Simulation summary

With GGA-PBEsol, we obtain for TaTi2C (space group P63/mmc) a formation energy of -0.45 eV atom⁻¹.
With GGA-PBEsol, we obtain for Rb₂LiIrBr₆ (space group P3̄m1, trigonal) (biaxially strained by -2.4% in the (112̄0) plane) (remark: without LO-TO splitting) a highest Γ-point phonon frequency of 293 cm⁻¹.
With r²SCAN, we obtain for tricalcium tungstate (Ca₃WO₆) (space group C2/m, monoclinic) (remark: doubtful) a directionally averaged hole effective mass (harmonic mean) of 4.989 m_e.
Calculations on Sr₂ZrTiO₆ (space group C2/m, monoclinic) with GGA-PBEsol yield a Hill shear modulus of 65.05 GPa, a Young's modulus E in the Hill approximation of 173.1 GPa, a Poisson's ratio (Hill) of 0.330, a vL (polycrystal) of 6.936 km s⁻¹ and a S-wave velocity of the polycrystalline material of 3.492 km s⁻¹.
With CAM-B3LYP, we obtain for Sr3Ti2SnO9 (space group P-3m1) a theoretical direct band gap of 7.455 eV.
Calculations on Ca₂PbS₃ (space group P3̄m1, trigonal) with PET-MAD-S 1.6 (machine-learned potential) yield an elastic modulus C44 of 46.09 GPa, a Poisson's ratio (Hill) of 0.241, a vL (polycrystal) of 4.951 km s⁻¹, a S-wave velocity of the polycrystalline material of 2.893 km s⁻¹ and an elastic-constant Debye temperature TD of 328.9 K.
Calculations on ZrHf₂NbN₄ (space group P4/mmm, tetragonal) with SevenNet-0 (machine-learned potential) yield an elastic modulus C44 of 57.45 GPa, a Poisson's ratio (Hill) of 0.355, a vL (polycrystal) of 6.235 km s⁻¹, a S-wave velocity of the polycrystalline material of 2.954 km s⁻¹ and an elastic-constant Debye temperature TD of 435.3 K.
Calculations on Mn₂CoGa (space group F4̄3m, cubic) (biaxially strained by +1.2% in the (001) plane) with PBEsol+SOC yield a magnetization M of 1.82 μB/atom. When Mn2CoGa (F-43m) is measured, the net moment is 0.512 μB/atom (at 2 K, by magnetometry, on a single crystal).
With HSE, we obtain for TiNb2Al (space group P42/mmc) a D(E) averaged from about 0.2 eV below to about 0.2 eV above EF of 0.895 states/eV per atom.
With GAM, we obtain for Li₄HgP₂ (space group R3̄m, rhombohedral) a formation energy of -0.24 eV atom⁻¹.
With HSE12, we obtain for LaSc₃S₄ (space group Pm3̄m, cubic) (biaxially strained by -0.75% in the (001) plane) a frequency of the lowest Γ-point optical mode (negative values denote imaginary frequencies) of 95.21 cm⁻¹.
With GGA-PBEsol, we obtain for Sc₂ZnO₄ (space group R3m, rhombohedral) a formation energy of -2.91 eV atom⁻¹.
With r²SCAN, we obtain for ZrPtGa (space group P6₃/mmc, hexagonal) a volume per atom of 17.2 Å³/atom.
Calculations on LiRuF₆ (space group P312, trigonal) (biaxially strained by +1.2% in the (0001) plane) with MS2 yield a magnetization M of 0.38 μB/atom.
Calculations on Li₂MnSnSe₄ (space group I4̄, tetragonal) (biaxially strained by -3% in the (001) plane) with GGA-PBEsol yield a maximum phonon frequency at Γ (simulation cell) of 376.6 cm⁻¹, a maximum atom-resolved spin moment of 4.117 μ_B, an E(ε) − E(0) of 4.236 meV atom⁻¹ and a mean biaxial stress (tension positive) of -0.953 GPa.
With rev-vdW-DF2, we obtain for Al₃N₂P (space group P3m1, trigonal) a volume per atom of 13.5 Å³/atom.
With LC-ωPBE, we obtain for potassium orthovanadate (K₃VO₄) (space group I4̄2m, tetragonal) (biaxially strained by +1% in the (001) plane) a theoretical direct band gap of 10.69 eV.
Calculations on NiHgF₆ (space group R3̄, rhombohedral) with B3LYP+SOC yield a theoretical band gap of 3.50 eV.
With rVV10, we obtain for InSbS3 (space group C2/m) (-0.5% biaxial strain in the (100) plane) (remark: without LO-TO splitting) a highest Γ-point phonon frequency of 299 cm⁻¹.
Calculations on zinc blende beryllium selenide (space group F4̄3m, cubic) with GGA-PBEsol yield an ε(0) of 7.8.
With LDA, we obtain for MgHfIrAl (space group F4̄3m, cubic) a theoretical band gap of 1.04 eV.
Calculations on P2O2S (space group P-3m1) with GGA-PBEsol yield a volume per atom of 14.1 Å³/atom.
Calculations on Sb₄O₂S₂TeSe (space group Cm, monoclinic) (-1% axial strain in the [010] direction) with rVV10 yield an E(ε) − E(0) of 0.623 meV atom⁻¹ and a uniaxial stress σ (positive in tension) of -0.798 GPa.
Calculations on CaBe₂PAs (space group I4mm, tetragonal) with HSE yield a formation energy of -0.70 eV atom⁻¹.